- Ti₃GeO₈ (P2), neutral missing oxygen atom (site 2 of 4), calculated in a cell of 24 atoms: DFT-HSE06 calculated largest gap near EF 2.501 eV, calculated energy of the lowest unoccupied state relative to the highest occupied state 2.501 eV
- Mg₂CdHgSe₄ (P1): HSE12 calculated largest gap near EF 2.256 eV, calculated energy of the lowest unoccupied state relative to the highest occupied state 2.256 eV
- ScCrO3 (Pnma), neutral Sc vacancy, 40-atom cell: r2SCAN+rVV10 (remark: not the ground state) calculated largest gap near EF 1.700 eV, calculated energy of the lowest unoccupied state relative to the highest occupied state 0.000 eV
- SnGe2SiO8 (Cmmm): PBE0 calculated largest gap near EF 4.489 eV, calculated energy of the lowest unoccupied state relative to the highest occupied state 4.489 eV
- RbKFe₂Se₄ (C2), substitutional nickel impurity at the iron site (site 2 of 2), sublattice concentration 1/8: TPSSh calculated largest gap near EF 1.070 eV, calculated energy of the lowest unoccupied state relative to the highest occupied state 1.070 eV, total spin magnetic moment of the cell 2 Bohr magnetons, largest local magnetic moment (spin contribution) 3.441 Bohr magnetons
- Al₃PO₇ (R3m), neutral missing oxygen atom (4-fold site), calculated in a cell of 33 atoms: r2SCANh calculated largest gap near EF 5.684 eV, calculated energy of the lowest unoccupied state relative to the highest occupied state 5.684 eV
- Ga₂Al₂NP₃ (P1): DFT (LDA) calculated largest gap near EF 0.316 eV, calculated energy of the lowest unoccupied state relative to the highest occupied state 0.316 eV
- cubic Hf₃N₄ (I4̄3d), substitutional sodium impurity at the hafnium site, sublattice concentration 1/12: r2SCAN-L calculated largest gap near EF 1.590 eV, calculated energy of the lowest unoccupied state relative to the highest occupied state 0.000 eV [lab value: undoped Hf3N4 (I-43d): band gap = 1.8 eV (at an unstated temperature, by x-ray absorption and emission)]
- InGa₃Al₂N₆ (Pmm2): DFT-HSE06 calculated largest gap near EF 2.675 eV, calculated energy of the lowest unoccupied state relative to the highest occupied state 2.675 eV
- P₄N₆O (Pnnm), substitutional arsenic impurity at the nitrogen site (3-fold site), sublattice concentration 1/24: DFT-HSE06 calculated largest gap near EF 5.085 eV, calculated energy of the lowest unoccupied state relative to the highest occupied state 5.085 eV
- VP₂O₇ (P1), neutral vanadium on the phosphorus site, calculated in a cell of 40 atoms: r2SCAN+D3(BJ)-ATM (remark: doubtful) calculated largest gap near EF 2.172 eV
- MgBeZn₂O₄ (I4̄2m), neutral beryllium on the magnesium site, calculated in a cell of 40 atoms: rMS-RPBEl calculated largest gap near EF 2.400 eV, calculated energy of the lowest unoccupied state relative to the highest occupied state 2.400 eV
- CdHg₃ZnS₅ (Cm): HISS+SOC calculated largest gap near EF 1.302 eV, calculated energy of the lowest unoccupied state relative to the highest occupied state 1.302 eV
- CsMgAgSe2 (C2/m), neutral Mg vacancy, 30-atom cell: DD-PBE0 calculated largest gap near EF 2.724 eV, calculated energy of the lowest unoccupied state relative to the highest occupied state 2.724 eV
- Ca₂AsI (P3m1), substitutional tin impurity at the arsenic site, Sn doping level: 25%: DFT-PBEsol (remark: doubtful: the moment doesn't fit the electron count, so bands are partly filled on this k-mesh) calculated largest gap near EF 0.691 eV, calculated energy of the lowest unoccupied state relative to the highest occupied state 0.000 eV
- Li3TaO4 (P2/c), neutral Li vacancy (site 6 of 6), 48-atom cell: DFT (LDA) calculated largest gap near EF 4.274 eV, calculated energy of the lowest unoccupied state relative to the highest occupied state 0.000 eV [lab value: undoped Li3TaO4 (alloy, Fm-3m): band gap = 4.65 eV]